{"formula": "Co3LaB", "sg": "Pm-3m", "xc": "DFT-LDA", "remark": "without LO-TO splitting", "maximum zone-center phonon frequency (no LO-TO splitting) [1/cm]": 608}
{"formula": "tetragonal In₄P₂AsSb", "sg": "P4̄m2, no. 115", "case": "biaxial ε_∥ = -0.75%, (001) plane", "xc": "GGA-PBEsol", "remark": "without LO-TO splitting", "maximum zone-center phonon frequency (no LO-TO splitting) [1/cm]": 306}
{"formula": "monoclinic Au₃Ag₅", "sg": "Pm, no. 6", "xc": "SevenNet-l3i5 (machine-learned potential)", "remark": "without LO-TO splitting", "maximum zone-center phonon frequency (no LO-TO splitting) [1/cm]": 149}
{"formula": "tetragonal Ti₂AuCuSi₄", "sg": "P4̄m2, no. 115", "xc": "PET-MAD-S 1.6 (machine-learned potential)", "remark": "without LO-TO splitting", "maximum zone-center phonon frequency (no LO-TO splitting) [1/cm]": 341}
{"formula": "α-NaOH", "sg": "Cmcm, no. 63", "case": "uniaxial [010] strain of -4.5%, laterally clamped", "xc": "GGA-PBE", "remark": "without LO-TO splitting", "maximum zone-center phonon frequency (no LO-TO splitting) [1/cm]": 3711}
{"formula": "WS2", "case": "sheet, +0.5% uniaxial strain in its plane, at right angles to a shortest lattice vector", "xc": "GGA-PBEsol", "remark": "without LO-TO splitting", "maximum zone-center phonon frequency (no LO-TO splitting) [1/cm]": 437}
{"formula": "WZ InP", "xc": "GGA-PBEsol", "remark": "without LO-TO splitting", "maximum zone-center phonon frequency (no LO-TO splitting) [1/cm]": 326, "experimental value": "InP (zincblende, F-43m): highest zone-centre phonon = 308.2 cm⁻¹ (4.2 K, quoted from earlier work)"}
{"formula": "monoclinic Si₂GeO₆", "sg": "C2, no. 5", "case": "biaxial ε_∥ = +0.8%, (010) plane", "xc": "MACE-MPA-0 (machine-learned potential)", "remark": "without LO-TO splitting", "maximum zone-center phonon frequency (no LO-TO splitting) [1/cm]": 1086}
{"formula": "rhombohedral GeSi₃", "sg": "R3m, no. 160", "case": "biaxial ε_∥ = -0.75%, (0001) plane", "xc": "GFN1-xTB (tight binding)", "remark": "without LO-TO splitting", "maximum zone-center phonon frequency (no LO-TO splitting) [1/cm]": 454, "experimental value": "Si0.75Ge0.25 (diamond-type random alloy, Fd-3m): highest zone-centre phonon = 502 cm⁻¹ (film, 300 K, Raman scattering)"}
{"formula": "trigonal MgCdS₂", "sg": "P3m1, no. 156", "case": "uniaxial [11̄00] strain of +1%, laterally clamped", "xc": "GGA-PBE", "remark": "without LO-TO splitting", "maximum zone-center phonon frequency (no LO-TO splitting) [1/cm]": 312}
{"formula": "cubic Te₃MoO₁₂", "sg": "Im3̄m, no. 229", "xc": "PET-OMat-S (machine-learned potential)", "remark": "without LO-TO splitting", "maximum zone-center phonon frequency (no LO-TO splitting) [1/cm]": 913}
{"formula": "trigonal In₂YAlN₄", "sg": "P3m1, no. 156", "xc": "SevenNet-0 (machine-learned potential)", "remark": "without LO-TO splitting", "maximum zone-center phonon frequency (no LO-TO splitting) [1/cm]": 636}
{"formula": "trigonal In₂GaAs₂Sb", "sg": "P3̄m1, no. 164", "xc": "GGA-PBE", "remark": "without LO-TO splitting", "maximum zone-center phonon frequency (no LO-TO splitting) [1/cm]": 136}
{"formula": "monoclinic W₁₂Pt₂AgAl", "sg": "P2/m, no. 10", "xc": "MACE-MPA-0 (machine-learned potential)", "remark": "without LO-TO splitting", "maximum zone-center phonon frequency (no LO-TO splitting) [1/cm]": 304}
{"formula": "hexagonal TiWAl", "sg": "P6̄m2, no. 187", "xc": "GGA-PBEsol", "remark": "without LO-TO splitting", "maximum zone-center phonon frequency (no LO-TO splitting) [1/cm]": 303}
{"formula": "CdBrI", "case": "2D sheet, in-plane ε_xx = ε_yy = -0.8%", "xc": "GGA-PBE", "remark": "without LO-TO splitting", "maximum zone-center phonon frequency (no LO-TO splitting) [1/cm]": 156}